Calculated properties

Task: estimate the a Pourbaix diagram (r2SCAN, with tabulated energies of ions and oxides) result for LiMgGa in P-62m (pH: 7).
Answer: thermodynamic driving force for aqueous decomposition at pH 7 and a potential of 0 V 2.66 eV per atom, dissolved plus gaseous atom fraction on an O- and H-free basis (pH = 7, E = 0 V) 67 % and volume of O-bearing solid corrosion products normalized to the volume of material consumed (pH 7, 0 V) 0.5